Simulation summary

Experiment gives In0.25Ga0.75N (alloy, wurtzite, P63mc) a band gap of 2.71 eV (film, spectroscopic ellipsometry). Within HSE06@PBE, ordered In0.25Ga0.75N (Pm, No. 6) (ε = +2% along [010], all other strain components zero) is found to have a theoretical smallest direct gap of 1.878 eV. In the lab, WS2 (P63/mmc) shows a smallest direct gap of 1.97 eV (roughly, as the A exciton's energy, at an unstated temperature, by spectroscopic ellipsometry, on exfoliated multilayer flakes). WS2 (P6_3/mmc, No. 194) (ε_biax = +0.5% in the (0001) plane) was studied in PBE+D3(BJ), where its theoretical smallest direct gap equals 1.766 eV. Within SCAN, Al3Ta3N8 (P-6, No. 174) (at a pressure of 15 GPa) is found to have a theoretical smallest direct gap of 1.905 eV. ordered GaP0.75As0.25 (P-4m2, No. 115) was studied in GW (G0W0@PBEsol), where its theoretical smallest direct gap equals 1.876 eV. ScAl5N6 (R32, No. 155) was studied in DFT (PBEsol), where its theoretical smallest direct gap equals 2.710 eV. Within HSE06 hybrid DFT, SrCdZnAs2 (P3m1, No. 156) (ε_biax = +1% in the (0001) plane) is found to have a theoretical smallest direct gap of 0.867 eV. monoclinic AgO was studied in HSE06@PBE (remark: doubtful: the step to a band edge, which was taken from another method's bands, may not hold here), where its theoretical smallest direct gap equals 0.635 eV. CsBaClI2 (P4/mmm, No. 123) (in the unit cell of CsPbClI2) was studied in DFT (PBE), where its theoretical smallest direct gap equals 3.987 eV. Within HSE06 hybrid DFT, a sheet of PTeBiSe2 is found to have a theoretical smallest direct gap of 0.885 eV. Within GFN1-xTB (tight binding), a freestanding sheet of W2MoS3Se3 (uniaxial strain of -1.2% in the sheet plane, transverse to the shortest primitive vector) is found to have a theoretical smallest direct gap of 1.931 eV. Within r2SCAN meta-GGA, HfSnO4 (Pmmn) is found to have a theoretical smallest direct gap of 2.627 eV. In experiments on ZnO (P63mc), the band gap is 3.4 eV. Within PBE+D3(BJ), wurtzite ZnO (P6_3mc, No. 186) is found to have a theoretical smallest direct gap of 0.793 eV. marcasite-type OsAs2 was studied in DFT-LDA, where its theoretical smallest direct gap equals 0.856 eV. WMo3Te8 (Imm2) (-0.5% uniaxial strain along [001]) was studied in rev-vdW-DF2, where its theoretical smallest direct gap equals 0.925 eV. Zn2Cd3S4Te (I-4m2, No. 119) was studied in DFT (PBEsol), where its theoretical smallest direct gap equals 0.548 eV. Within HSE06@PBE, Tl6AsSbO6 (Cm, No. 8) is found to have a theoretical smallest direct gap of 2.006 eV. Within r2SCAN meta-GGA, ordered Ga0.75Al0.25P (Cm, No. 8) (ε_biax = +1% in the (010) plane) is found to have a theoretical smallest direct gap of 2.110 eV. ordered Sn0.125Si0.875C (R3m, No. 160) ((0001) in-plane biaxial strain of +1%, no out-of-plane cell relaxation) was studied in GFN1-xTB (tight binding), where its theoretical smallest direct gap equals 2.548 eV. CaAl2HfO6 (R32, No. 155) was studied in r2SCAN meta-GGA, where its theoretical smallest direct gap equals 4.562 eV. In the lab, unstrained GaSe (R3m) shows a band gap of 2.01 eV (295 K, photoluminescence peak). Within r2SCAN+D4, γ-GaSe (R3m) (+2% biaxial strain in the (0001) plane, other dimensions held) is found to have a theoretical smallest direct gap of 0.831 eV. Mg4GeSiO8 (F-43m, No. 216) was studied in SCAN, where its theoretical smallest direct gap equals 4.726 eV. In the lab, unstrained PbTe (rocksalt, Fm-3m) shows a smallest direct gap of 0.32 eV (300 K, direct). Within GW (G0W0@PBEsol), rock-salt PbTe (ε_biax = -0.5% in the (001) plane) is found to have a theoretical smallest direct gap of 1.033 eV. ordered AlP0.5Sb0.5 (R3m, No. 160) (at a pressure of 4 GPa) was studied in HSE06 hybrid DFT, where its theoretical smallest direct gap equals 1.199 eV. Experimentally, BaSrTi2O6 (alloy, Pm-3m) has a smallest direct gap of 3.96 eV (film, optical transmittance). Within HSEsol, BaSrTi2O6 (Fm-3m, No. 225) is found to have a theoretical smallest direct gap of 3.221 eV.